DFT results

We ran DFT-LDA on KSeO2Cl in P21/m and found that its calculated smallest direct gap is 1.919 eV.

When patrónite (VS₄) is calculated with GW (G₀W₀@HSE06), the calculated smallest direct gap is 2.035 eV. Measurements on it find a band gap of 1.0 eV (approximate).

When hexagonal Na₃Sb (at 2 GPa) is calculated with DFT (PBEsol), the calculated smallest direct gap is 0.651 eV. As measured, Na3Sb (hexagonal, P63/mmc) has a band gap of 1.1 eV (n-type photocathode).

We ran DD-RSH-CAM on Sc₂GaN₃ in I4/mmm, #139 (+2% equibiaxial strain in (001)) and found that its calculated smallest direct gap is 1.865 eV.

When AuGaS₂ in R3̄m, #166 is calculated with DD-r2SCANH, the calculated smallest direct gap is 2.520 eV.

When InSbSe3 in Cmc21 (+1.5% uniaxial strain along [100]) is calculated with HSE06+D3(BJ), the calculated smallest direct gap is 1.347 eV. In experiments on unstrained InSbSe3 (Pnma), the band gap is 0.92 eV (optical measurement).

When Na4Cu2PSb in Amm2 is calculated with MS1, the calculated smallest direct gap is 0.938 eV.

We ran r2SCAN0 on BaO2 in Cmcm and found that its calculated smallest direct gap is 5.283 eV.